Benchmark for zinc-blende GaN

### Highest zone-center phonon (calculated without LO-TO splitting)
| source | value | notes |
|---|---|---|
| PBE+D3(BJ)-ATM | 530.1 cm⁻¹ | calculated |
| vdW-DF3-opt2 | 529 cm⁻¹ | calculated |
| DFT (r2SCAN) | 546.1 cm⁻¹ | calculated |
| PBEsol+D3(BJ) | 550.5 cm⁻¹ | calculated |
| DFT (LDA) | 553 cm⁻¹ | calculated |
| r2SCAN-L | 532 cm⁻¹ | calculated |
| SevenNet-l3i5+D3(BJ) (machine-learned potential) | 529.1 cm⁻¹ | calculated |
| AM05 | 535 cm⁻¹ | calculated |
| revTPSS | 530 cm⁻¹ | calculated |
| DFT-PBE | 516.3 cm⁻¹ | calculated |
| DFT-PBEsol | 534.4 cm⁻¹ | calculated |
| PW91 | 515.8 cm⁻¹ | calculated |
| hybrid DFT (HSE06) | 550 cm⁻¹ | calculated |
| PBE0 | 551 cm⁻¹ | calculated |
| lab | 552 cm⁻¹ | - |

### Density
| source | value | notes |
|---|---|---|
| hybrid DFT (HSE06) | 6.11 g/cm³ | calculated |
| DFT (LDA) | 6.266 g/cm³ | calculated |
| DFT (r2SCAN) | 6.11 g/cm³ | calculated |
| rVV10 | 5.786 g/cm³ | calculated |
| HSE06+D3 | 6.25 g/cm³ | calculated |
| r2SCAN+rVV10 | 6.15 g/cm³ | calculated |
| r2SCANh | 6.16 g/cm³ | calculated |
| DFT-PBEsol | 6.117 g/cm³ | calculated |
| PBE+D3(BJ) | 6.029 g/cm³ | calculated |
| rev-vdW-DF2 | 6.002 g/cm³ | calculated |
| DFT-PBE | 5.907 g/cm³ | calculated |
| lab | 6.095 g/cm³ | zincblende |
| lab | 6.02 g/cm³ | zinc blende, 300 K, X-ray density |
| lab | 6.08 g/cm³ | zincblende |

### LO phonon
| source | value | notes |
|---|---|---|
| DFT (r2SCAN) | 734 cm⁻¹ | calculated |
| r2SCAN0 | 773 cm⁻¹ | calculated |
| revPBE+D3 | 715 cm⁻¹ | calculated |
| DFT-PBE | 691 cm⁻¹ | calculated |
| RPBE | 676 cm⁻¹ | calculated |
| hybrid DFT (HSE06) | 749 cm⁻¹ | calculated |
| HSEsol | 762 cm⁻¹ | calculated |
| DFT (LDA) | 732 cm⁻¹ | calculated |
| B3LYP | 730 cm⁻¹ | calculated |
| r2SCAN+D4 | 743 cm⁻¹ | calculated |
| PBE0 | 751 cm⁻¹ | calculated |
| DFT-PBEsol | 712 cm⁻¹ | calculated |
| BLYP | 672 cm⁻¹ | calculated |
| r2SCAN+D3 | 742 cm⁻¹ | calculated |
| lab | 742 cm⁻¹ | zincblende |
| lab | 741 cm⁻¹ | zincblende, 300 K, Raman scattering |

### Electronic dielectric constant
| source | value | notes |
|---|---|---|
| PBE+D2 | 6.165 | calculated |
| PBEsol+D3(BJ) | 5.908 | calculated |
| DFT-PBE | 6.134 | calculated |
| r2SCAN+D4 | 5.454 | calculated |
| PW91 | 6.154 | calculated |
| r2SCAN+D3(BJ)-ATM | 5.505 | calculated |
| PBEsol+D3(BJ)-ATM | 5.923 | calculated |
| hybrid DFT (HSE06) | 5.18 | calculated |
| r2SCAN shifted to the HSE06 gap | 5 | calculated |
| PBE+D3(BJ)-ATM | 6.022 | calculated |
| DFT (LDA) | 5.891 | calculated |
| DFT (r2SCAN) | 5.502 | calculated |
| DFT-PBEsol | 5.963 | calculated |
| PBE+D3 | 5.981 | calculated |
| lab | 5.35 | zinc blende, single crystal, 300 K |

### Electron mobility at 300 K
| source | value | notes |
|---|---|---|
| PBEsol on HSE06 bands+SOC | 2072 cm²/(V s) | calculated |
| lab | 760 cm²/(V s) | β, 300 K, Hall mobility, relatively pure samples |

### Pressure slope of the gap
| source | value | notes |
|---|---|---|
| DFT (r2SCAN) | 34.2 meV/GPa | calculated |
| lab | 43 meV/GPa | zincblende |